Task: estimate the PBE result for ordered Na0.5Li0.5AlO2 in Pc ((100) in-plane biaxial strain of -2%).
Answer: hole mass (harmonic mean over directions) 3.169 m_e, energy relative to the unstrained cell 4.662 meV/atom and mean in-plane stress, positive in tension -3.200 GPa

Task: estimate the PBEsol result for LaNbO4 in P-4m2 (on the lattice of YNbO4).
Answer: hole mass (harmonic mean over directions) 1.173 m_e

Task: estimate the GLLB-SC result for a sheet of ordered InTe0.25Se0.25S0.5 (uniaxially strained in-plane by +2%, normal to a shortest lattice vector).
Answer: hole mass (harmonic mean over directions) 0.293 m_e

Task: estimate the r2SCAN result for In2Ge2O7 in Fd-3m (at 6 GPa) (remark: doubtful).
Answer: hole mass (harmonic mean over directions) 1.851 m_e

Task: estimate the PBE result for ordered Zr0.25Hf0.75O2 in P-4m2 (remark: doubtful).
Answer: hole mass (harmonic mean over directions) 2.185 m_e

Task: estimate the PBE result for ordered PbS0.75Se0.125Te0.125 in R-3m (remark: doubtful).
Answer: hole mass (harmonic mean over directions) 0.148 m_e

Task: estimate the mBJ result for Hf2ZrSnO8 in I-42m.
Answer: hole mass (harmonic mean over directions) 1.892 m_e

Task: estimate the GLLB-SC result for CsTlBr3 in Fm-3m.
Answer: hole mass (harmonic mean over directions) 0.574 m_e

Task: estimate the PBE result for scandium orthotantalate in Cmmm.
Answer: hole mass (harmonic mean over directions) 2.233 m_e, shear modulus (Hill average) 93.19 GPa, Young's modulus (Hill average) 239.8 GPa, Poisson's ratio (Hill average) 0.287 and longitudinal speed of sound in a polycrystal 6.882 km/s

Task: estimate the PBE result for Zn6S5Se in P3m1 ((0001) in-plane biaxial strain of -1%).
Answer: hole mass (harmonic mean over directions) 0.417 m_e

Task: estimate the PBEsol result for Li2TaNbO6 in R-3 (at 9 GPa) (remark: doubtful).
Answer: hole mass (harmonic mean over directions) 1.553 m_e

Q: What does PBE give for Cs2NaF3 in P-3m1 (remark: doubtful)?
A: The hole mass (harmonic mean over directions) is 2.389 m_e.

Q: What does PBE give for NaMnBi in P4/nmm?
A: The hole mass (harmonic mean over directions) is 0.265 m_e and the largest spin moment on one atom is 3.715 μB.
Experimentally, it has an ordered moment of 4.5 μB (powder, for Mn, 16 K, neutron diffraction).

Task: estimate the PBE result for ordered Na0.5Li0.5TaO3 in R32 ([1-100] axis strained uniaxially by +1.5%) (remark: doubtful).
Answer: hole mass (harmonic mean over directions) 2.500 m_e

Q: What does PBE give for ordered Cs0.5Li0.5TaO3 in Fm-3m (remark: doubtful)?
A: The hole mass (harmonic mean over directions) is 1.541 m_e.

Task: estimate the PBEsol+U result for Zn2Sn2P3As in C2.
Answer: hole mass (harmonic mean over directions) 0.147 m_e

Q: What does PBEsol give for BaSr2Zr3O9 in P4/mmm (remark: doubtful)?
A: The hole mass (harmonic mean over directions) is 1.462 m_e.

Task: estimate the vdW-DF-C09 result for Sn2GeSiO8 in Pmmm.
Answer: hole mass (harmonic mean over directions) 1.624 m_e

Q: What does LDA give for magnesium hafnate in Cm (at the lattice parameters of CdHfO3) (remark: doubtful)?
A: The hole mass (harmonic mean over directions) is 1.317 m_e.

Task: estimate the PBE result for MgCdZn2O4 in P3m1 (+2% uniaxial strain along [11-20]).
Answer: hole mass (harmonic mean over directions) 0.654 m_e, energy relative to the unstrained cell 1.519 meV/atom and uniaxial stress, positive in tension 1.901 GPa

Q: What does PBEsol give for InAlS3 in P63/mmc?
A: The hole mass (harmonic mean over directions) is 0.703 m_e.

Q: What does PBEsol give for ordered Mg0.5Zn0.5S0.25Te0.75 in Pm ((001) in-plane biaxial strain of +1.6%)?
A: The hole mass (harmonic mean over directions) is 0.294 m_e, the energy relative to the unstrained cell is 3.252 meV/atom and the mean in-plane stress, positive in tension is 1.196 GPa.

Task: estimate the GLLB-SC result for ordered Hf0.25Ti0.75O2 in C2/m (+3.6% shear deformation between [001] and [010]).
Answer: hole mass (harmonic mean over directions) 2.694 m_e

Task: estimate the PBE result for ordered Cd0.5Zn0.5WO4 in P2 (remark: doubtful).
Answer: hole mass (harmonic mean over directions) 1.240 m_e